DFT results

r²SCAN+D3(BJ) gives TiSn3SSe7 in Pm (-2.4% biaxial strain in the (001) plane) a density of states N(E) averaged over approximately E_F ± 0.4 eV of 0.236 states/eV per atom, an E_strained − E_unstrained of 11.74 meV/atom and an average in-plane normal stress (+ tensile, − compressive) of -3.285 GPa.
GGA-PBEsol predicts that W7Co6 in R-3m (+2.4% biaxial strain in the (10-10) plane, other dimensions held) has a density of states N(E) averaged over approximately E_F ± 0.4 eV of 0.964 states/eV per atom, an E_strained − E_unstrained of 31.39 meV/atom and an average in-plane normal stress (+ tensile, − compressive) of 15.38 GPa.
optPBE-vdW gives Pu2O2S in P-3m1 (+2.4% uniaxial strain along [0001]) a lowest Γ-point phonon frequency excluding acoustic modes (imaginary reported as negative) of 75.43 cm^-1.
PET-OMAD-S (machine-learned potential) gives rhombohedral ordered CdS0.4Te0.6 in #166 a cell volume per atom of 24 Å3/atom.
DFT-LDA predicts that Y4P3Bi in Pm-3m (at 1 GPa) has a calculated band gap of 0.0 eV.
mBEEF predicts that orthorhombic CrNi2Rh in #22 (+2.4% biaxial strain in the (001) plane, other dimensions held) has a density of states N(E) averaged over approximately E_F ± 0.4 eV of 1.006 states/eV per atom, a spin polarisation in the vicinity of the Fermi level of -19.67 % and a largest on-site spin moment of 3.123 μB.
HSE predicts that rhombohedral S12WY6 in #148 (-2.4% biaxial strain in the (0001) plane, other dimensions held) has a calculated E_g (direct) of 1.445 eV, a harmonic mean of the directional hole effective masses of 0.617 m_e, an E_strained − E_unstrained of 15.52 meV/atom and an average in-plane normal stress (+ tensile, − compressive) of -4.599 GPa.
WC predicts that trigonal Te in #152 (+1.8% shear strain between [11-20] and [1-100]) has an E_strained − E_unstrained of 0.714 meV/atom and a τ of 0.383 GPa.
TM gives Pt6SiSb in P4/mmm a formation enthalpy of -0.3 eV per atom.
GLLB-SC gives trigonal BaPb2Te3 in #164 a harmonic mean of the directional hole effective masses of 0.360 m_e.
r²SCAN-L gives TaNb6WC4 in P3m1 (-1% biaxial strain in the (0001) plane) a density of states N(E) averaged over approximately E_F ± 0.4 eV of 0.410 states/eV per atom.
GGA-PBEsol gives orthorhombic PtTi3 in #63 a cell volume per atom of 16 Å3/atom. Experiment gives PtTi3 (Pm-3n) a volume of 15.91 Å³/atom (diffraction).